Calculated properties

formula; space group; theory; volume [Å³/atom]; expt.
Ge4Sn2SiC; Pm, No. 6; HSE; 22; -
CdSe; R3m, No. 160; rev-vdW-DF2; 30; CdSe (P63mc): volume = 28.05 Å³/atom (diffraction)
Hf4BN3; Pm-3m, No. 221; OFR2; 12; -
Na2MnI5Br; I4mm, No. 107; r²SCAN; 39; -
CaZnAsCl; R-3m; SCAN+rVV10; 23; -
Ag2InBS4; I-4, No. 82; HSE; 20; -
MgAs2O6; C2/m, No. 12; LDA; 12; -
YPtNi; Imma, No. 74; HSE12s+SOC; 17; -